Crystal & Symmetry & Case & Theory & Computed E_gap [eV] & observed \\
\hline
ordered In₀.₅Ga₀.₅N & P-4m2 & uniaxial [001] strain of +2.4%, laterally clamped & HSE06@PBE & 1.20 & In0.5Ga0.5N (alloy, wurtzite, P63mc): band gap = 1.75 eV (film, 295 K, optical absorption) \\
KMgSb & P4/nmm & - & HSE & 1.96 & - \\
cubic K3Bi & Fm-3m & on the lattice of K3Sb & GGA-PBEsol & 0.49 & - \\
BN & P-6m2 & - & GW (G₀W₀@PBE) & 5.96 & optical gap = 6.04 eV (deep-UV cryogenic micro-photoluminescence of the exciton) \\
cubic CaAuBi & - & - & HSE & 0.00 & - \\
ilmenite-type LiNbO₃ & R-3 & - & HSE & 5.42 & LiNbO3 (R3c): band gap = 4.0 eV (approximate value) \\
VNbN₂ & P-6m2 & in the HfNbN₂ lattice & GGA-PBE & 0.00 & - \\
c-BP & - & biaxial ε_∥ = +3%, (001) plane & PBE0 & 2.13 & unstrained BP (F-43m): band gap = 2.02 eV \\
CaBe₂As₂ & P-3m1 & - & HSE06@PBE & 1.34 & - \\
alpha-GeTe & - & biaxial ε_∥ = +2%, (0001) plane & r²SCAN & 0.71 & unstrained GeTe (R3m): optical gap = 0.5 eV \\
Ga₂AsN & P-4m2 & - & r²SCAN & 0.00 & - \\
rock-salt NaBr & Fm-3m & biaxial ε_∥ = +3%, (111) plane & DFT-LDA & 3.60 & unstrained NaBr (rock-salt, Fm-3m): band gap = 7.5 eV (approximate) \\
C15 Au₂Bi & - & - & HSEsol & 0.00 & band gap = 0 eV (a metal, no gap) \\
α-LiAlO₂ & R-3m & - & HSE06@PBE & 8.29 & - \\
rock-salt NaF & Fm-3m & uniaxially strained by -3% along [110] & GW (G₀W₀@PBEsol) & 10.66 & unstrained NaF (Fm-3m): band gap = 11.5 eV \\
Cs₂PtC₂ & P-3m1 & - & GW (G₀W₀@LDA) & 1.71 & - \\
MgAgAs-type LuNiSb & - & - & DFT-LDA & 0.22 & - \\
Li₂CuGe & F-43m & - & rVV10 & 0.00 & - \\
Ti₂InC & P6₃/mmc & biaxial ε_∥ = -1%, (0001) plane & r²SCAN & 0.00 & unstrained Ti2InC (P63/mmc): band gap = 0 eV (a metal, no gap) \\
NaNbSe₂ & P6₃/mmc & - & GW (G₀W₀@PBE) & 0.82 & - \\
AlBP₂ & P3m1 & biaxial ε_∥ = +1%, (11-20) plane & GGA-PBEsol & 0.18 & - \\
B1 LiCl & - & - & GLLB-SC & 10.63 & band gap = 9.4 eV (NaCl structure) \\
rock-salt YSb & Fm-3m & in the LaSb lattice & GGA-PBE & 0.00 & - \\
KYO2 & R-3m & on the lattice of KLaO2 & PBE0 & 5.50 & - \\